According to DFT-PBEsol, Al$_2$HgCu$_2$S$_5$ (Cm, no. 8) has a calculated VBM–CBM gap of 0.49 eV.

At the MS1 level, Ti2N2S (Cmc21) (-1% uniaxial strain along [001]) shows a calculated VBM–CBM gap of 1.67 eV.

At the HSE12s level, Ni3CuSn3 (Cm) shows a calculated VBM–CBM gap of 0.00 eV.

At the GW (G0W0 from PBEsol) level, Al$_2$GeTe (I$\bar{4}$2d, no. 122) (at p = 4 GPa) shows a calculated VBM–CBM gap of 1.49 eV.

According to DFT (LDA), BiNa$_2$Rb (Pmmn, no. 59) has a calculated VBM–CBM gap of 0.00 eV.

According to DFT-HSE06, TlBa$_2$SbO$_6$ (P4/mmm, no. 123) (P4/mmm-type order, 67% pairs of dissimilar atoms) (remark: doubtful) has a calculated VBM–CBM gap of 0.49 eV.

According to DFT-PBEsol, Co$_3$Ir$_3$WTa (Amm2, no. 38) has a calculated VBM–CBM gap of 0.00 eV.

At the DFT (LDA) level, Cd$_5$S$_3$Te$_2$ (Imm2, no. 44) shows a calculated VBM–CBM gap of 0.15 eV. In the lab, CdS0.6Te0.4 (alloy) shows an optical gap of 1.54 eV (film, direct allowed transition, Tauc plot).

According to DFT-r2SCAN, Mn2SeTe (Pmmn) (+1% biaxial strain in the (001) plane) (remark: not the ground state) has a calculated VBM–CBM gap of 0.00 eV. In experiments on Mn2SeTe (alloy, P63mc), the band gap is 2.7 eV (film, UV-visible optical transmission).

At the DFT-HSE06 level, L12 Al$_3$U (+2.25% uniaxial deformation along [001]) (remark: not the ground state) shows a calculated VBM–CBM gap of 0.00 eV. Experimentally, unstrained Al3U (Pm-3m) has a band gap of 0 eV (a metal, no gap).

According to GW (G0W0 from PBEsol), Cd$_3$Be$_2$SSe$_4$ (I$\bar{4}$m2, no. 119) (+3% biaxial (001) strain at constant perpendicular cell length) has a calculated VBM–CBM gap of 1.74 eV.

At the DFT-HSE06 level, GaCuSi$_2$O$_6$ (R3, no. 146) ((0001)-plane biaxial strain: +2%) shows a calculated VBM–CBM gap of 2.19 eV.

According to PBEsol+DMFT, Ga$_4$Co$_5$Fe (P4/mmm, no. 123) has a calculated VBM–CBM gap of 0.00 eV.

According to PBE0, Al$_3$Ga$_3$P$_4$N$_2$ (P3m1, no. 156) ((11$\bar{2}$0)-plane biaxial strain: -3.6%) has a calculated VBM–CBM gap of 1.37 eV.

According to WC, La3NbO7 (Cmcm) (+1.6% uniaxial strain along [010]) has a calculated VBM–CBM gap of 3.03 eV. In the lab, unstrained La3NbO7 (phase not stated) shows a band gap of 3.9 eV (powder).

According to DFT-HSE06, U2Pt2In (P4/mbm) (remark: not the ground state) has a calculated VBM–CBM gap of 0.00 eV. As measured, it has a band gap of 0 eV (U3Si2 type, a metal, no gap).

At the evGW0@r2SCAN level, BiNS$_2$F$_6$ (Cmmm, no. 65) (shear strain of +2.25% between the [100] and [010] directions) shows a calculated VBM–CBM gap of 5.59 eV.

At the LAK level, WGeO4 (P4/mmm) (at 12 GPa) shows a calculated VBM–CBM gap of 0.00 eV.

At the HSE06+D3 level, C14H14Cl2N2OZn (P-1) shows a calculated VBM–CBM gap of 2.83 eV.

According to TASK, GaNi$_4$Zr$_2$Sb (P$\bar{3}$m1, no. 164) (+2% uniaxial deformation along [1$\bar{1}$00]) has a calculated VBM–CBM gap of 0.00 eV.

According to PBEsol+DMFT, Al$_5$Pt$_3$Ti (Imm2, no. 44) (+1% uniaxial deformation along [100]) has a calculated VBM–CBM gap of 0.00 eV.

According to PBEsol+DMFT, TaTiO$_4$ (P2/c, no. 13) has a calculated VBM–CBM gap of 0.00 eV.

According to HSE12s, Ba$_3$As$_2$O$_8$ (R$\bar{3}$m, no. 166) has a calculated VBM–CBM gap of 6.65 eV.

According to DFT-HSE06, MgZn3O4 (Pmc21) (+4.5% shear strain between [010] and [001]) has a calculated VBM–CBM gap of 3.01 eV. In the lab, MgZn3O4 (alloy, P63mc) shows a band gap of 3.83 eV (film, optical absorption).